When orthorhombic AlBe₂CuSe₄ [Pmn2₁] is calculated with HSE, the calculated electronic band gap is 3.3 eV.
We ran r2SCAN+D4 on orthorhombic PSI₂Cl [Pnma] and found that its volume is 36 Å^3/atom.
When rhombohedral Be₉Ni₈Hf₂ [R3̄m] is calculated with r²SCAN, the calculated electronic band gap is 0.0 eV.
When orthorhombic AlHF₂ [Ima2] is calculated with GGA-PBE, the density is 2.44 g cm⁻³, the decomposition energy (negative if stable) is 31 meV atom⁻¹ and the crystal binding energy relative to isolated atoms is 4.33 eV/atom.
When Mn2O3(OH) [Pm] is calculated with r2SCAN+U, the density is 4.05 g cm⁻³ and the decomposition energy (negative if stable) is 31 meV atom⁻¹.
When tetragonal AlMnSr₂AsO₃ [P4/nmm] is calculated with r²SCAN, the calculated electronic band gap is 0.7 eV.
When monoclinic NbSr₂N₃ [C2/c] is calculated with r²SCAN, the density is 4.85 g cm⁻³, the decomposition energy (negative if stable) is -203 meV atom⁻¹ and the crystal binding energy relative to isolated atoms is 5.36 eV/atom.
We ran rev-vdW-DF2 on monoclinic TaFrCl₆ [C2/c] and found that its formation enthalpy is -1.7 eV/atom.
We ran HSE on hexagonal NaCs₂P [P6₃/mmc] and found that its calculated Eg^dir is 1.19 eV.
When hexagonal CdAg₄Ba [P6̄m2] is calculated with r²SCAN, the density is 8.04 g cm⁻³, the decomposition energy (negative if stable) is 10 meV atom⁻¹, the crystal binding energy relative to isolated atoms is 2.62 eV/atom and the N(EF) is 0.38 per eV per atom.
When triclinic Cr₂YLu₅O₁₂ [P1] is calculated with GGA-PBEsol, the calculated Eg^dir is 1.98 eV.
We ran r2SCAN+D4 on orthorhombic CN₂S₂Cl₂ [Cmcm] and found that its formation enthalpy is 0.1 eV/atom.
We ran r²SCAN on Li5Sn [P6/mmm] and found that its formation enthalpy is -0.3 eV/atom.
When rhombohedral cesium tin chloride [R3m] is calculated with HSEsol, the formation enthalpy is -1.5 eV/atom.
We ran GGA-PBE on cubic zirconium dodecaboride [Fm3̄m] and found that its formation enthalpy is -0.2 eV/atom.
When triclinic AuLuLi₂Cl₆ [P1̄] is calculated with r²SCAN, the calculated Eg^dir is 4.14 eV.
When orthorhombic sodium metavanadate [Cmcm] is calculated with r2SCAN+U, the volume is 15 Å^3/atom. In the lab, NaVO3 (Cc) shows a volume of 13.74 Å³/atom (diffraction).
When triclinic U₂CaTeO₁₀ [P1] is calculated with r²SCAN, the density is 6.20 g cm⁻³ and the crystal binding energy relative to isolated atoms is 5.80 eV/atom.
When orthorhombic SrBCF [Cmce] is calculated with r²SCAN, the density is 4.06 g cm⁻³, the decomposition energy (negative if stable) is 29 meV atom⁻¹ and the crystal binding energy relative to isolated atoms is 5.92 eV/atom.
When monoclinic sodium hexafluoroaluminate [P2₁/c] is calculated with HSE, the calculated electronic band gap is 9.5 eV.
When tetragonal MoAl₂O₆ [P4₂/mnm] is calculated with HSE, the calculated electronic band gap is 2.2 eV.
When Ti2OsPt [I4/mmm] is calculated with GGA-PBE, the density is 13.02 g cm⁻³, the crystal binding energy relative to isolated atoms is 6.82 eV/atom and the N(EF) is 1.09 per eV per atom.
We ran r²SCAN on monoclinic Fe₃Zn₂Li₄S₇ [C2] and found that its magnetic moment is 0.0 Bohr magnetons per atom.
When tetragonal Ir₂SrGe₂ [I4/mmm] is calculated with r²SCAN, the volume is 19 Å^3/atom.
When TlYbF3 [Pm-3m] is calculated with HSE, the calculated electronic band gap is 0.0 eV.
When Li2CaSnS4 [I-42m] is calculated with HSE, the calculated electronic band gap is 3.5 eV.
When Cr3GaH [Pm-3m] is calculated with GGA-PBEsol, the density is 7.47 g cm⁻³ and the N(EF) is 0.86 per eV per atom.
When MnFeO2(OH)2 [P21] is calculated with r²SCAN, the spin polarisation of the current along its most favourable direction is 0.0 %, the largest altermagnetic splitting between spin-up and spin-down bands is 0.00 eV, the average altermagnetic spin splitting is 0.000 eV and the energy gain of the most stable altermagnetic configuration over the lowest non-altermagnetic one is -38.2 meV per magnetic atom.
When alpha-Hg₃S₂Cl₂ (temperature: 300) is calculated with PET-MAD, anharmonic (SCPH), static frequency at 300 K, on a structure that the potential relaxed and DFT didn't, the lowest static optical phonon frequency at Γ (SCPH, ML potential, 300 K) is 26 1/cm.
We ran r²SCAN on Zr2AuAl3 [R-3m] and found that its maximum atomic magnetic moment μ_max is 0.26 Bohr magnetons, its magnetization is 0.08 T, its abs((N_↑ − N_↓)/(N_↑ + N_↓)) at EF is 2 % and its ferromagnetic stabilization energy relative to the lowest competing magnetic order is 2 meV per magnetic atom.
When C14 Mg₂Ca is calculated with r²SCAN, the bulk elastic modulus is 32 GPa. Experiment gives Mg2Ca (P63/mmc) a bulk modulus of 31.4 GPa (Voigt average from measured stiffnesses).
When rhombohedral Cu₄KTe₃S [R3̄m] is calculated with r²SCAN, the density is 4.73 g cm⁻³, the crystal binding energy relative to isolated atoms is 3.24 eV/atom and the N(EF) is 0.51 per eV per atom.